MACE-MPA-0 (machine-learned potential) predicts that Hf3N4 [Fd-3m] has a volume of 13.1 Å³/atom. In experiments on Hf3N4 (I-43d), the volume is 10.75 Å³/atom (diffraction).
DFT-r2SCAN predicts that HfSiSe [P4/nmm, #129] (+1% biaxial strain in the (001) plane) has a volume of 18.3 Å³/atom. Experiment gives unstrained HfSiSe (P4/nmm) a volume of 18.27 Å³/atom (diffraction).